DFT results

BEEF-vdW gives alpha-CoI2 in P-3m1 a spin moment of Co of 2.38 μB.
Measurements on Ba2BiInS5 (Cmc21) find a = 4.253, b = 18.252, c = 12.685 Å (293 K, diffraction, on the paper's own axes). DFT (PBEsol) gives Ba2BiInS5 in Cmc21 a lattice constant a of 4.145 Å, a lattice constant b of 18.183 Å and a lattice constant c of 12.670 Å.
When Be2C (Fm-3m) is measured, the Young's modulus is 314.4 GPa (CaF2 type) and the Poisson's ratio is 0.1. revPBE predicts that antifluorite Be2C has an isotropic shear modulus of 223 GPa, an isotropic Young's modulus of 484 GPa, an isotropic Poisson's ratio of 0.0869, an elastic constant C11 of 558 GPa, an elastic constant C12 of 14.2 GPa and an elastic constant C13 of 14.2 GPa.
As measured, Ga2O3 (C2/m) has a smallest direct gap of 4.9 eV (β, ARPES). r2SCANh predicts that beta-Ga2O3 in C2/m (structure relaxed at the r²SCAN level) has a calculated least direct gap of 3.97 eV.
When Cs2HfF6 (P-3m1) is measured, a = 6.39, c = 5 Å (hexagonal, powder, X-ray diffraction card). vdW-DF3-opt2 predicts that trigonal Cs2HfF6 in P-3m1 has a lattice constant a of 6.349 Å and a lattice constant c of 4.944 Å.
Experimentally, Mo2N (fcc, Fm-3m) has a Young's modulus of 401 GPa (film, nanoindentation). DFT (r2SCAN) predicts that tetragonal Mo2N has an isotropic shear modulus of 92.0 GPa, an isotropic Young's modulus of 252 GPa, an isotropic Poisson's ratio of 0.369, an elastic constant C11 of 561 GPa, an elastic constant C12 of 159 GPa and an elastic constant C13 of 255 GPa.
When NbNi3 (Pmmn) is measured, the volume is 12.44 Å³/atom (diffraction). DFT (r2SCAN) predicts that NbNi3 in Pmmn has a volume of 12.0 Å³/atom.
Experiment gives Cu2Sb (P4/nmm) a volume of 16.28 Å³/atom (diffraction). DFT (PBEsol) gives cuprostibite (Cu2Sb) a volume of 15.8 Å³/atom.
r2SCAN+U, with HSE06's ε∞ predicts that perovskite KCoF3 (remark: the highest of several) has a LO phonon at Γ of 528 cm⁻¹.
rVV10 predicts that hexagonal Ce3Al in P63/mmc has a longitudinal speed of sound of 3.26 km/s, a transverse speed of sound of 1.76 km/s and a Debye temperature of 193 K.
As measured, CuGaS2 (I-42d) has an electronic permittivity of 6.15 (chalcopyrite). hybrid DFT (HSE06) gives chalcopyrite CuGaS2 in I-42d an electronic permittivity of 6.35.
In experiments on YbTe (Fm-3m), the zone-centre TO phonon is 98 cm⁻¹ (IR). BEEF-vdW predicts that YbTe in Fm-3m (remark: without LO-TO splitting) has a top optical phonon of 98 cm-1.
r2SCAN+rVV10, corrected for spin-orbit coupling predicts that monoclinic Tl2BiP2S7 in C2/c has an energy of formation of -0.41 eV/atom.
Experiment gives CsCdAuS2 (Cmme) a = 6.583, b = 14.055, c = 6.037 Å (diffraction, on the paper's own axes). hybrid DFT (HSE06) predicts that CsCdAuS2 in Cmme has a lattice constant a of 6.779 Å, a lattice constant b of 14.201 Å and a lattice constant c of 6.157 Å.
r2SCAN+rVV10 gives monoclinic WCl4 in C2/m a net moment of 0.00 μB/atom.
Experimentally, Gd2CuO4 (I4/mmm) has a = 3.89, c = 11.8 Å (diffraction). r2SCAN+D3 predicts that tetragonal Gd2CuO4 in I4/mmm has a lattice constant a of 3.868 Å and a lattice constant c of 11.799 Å.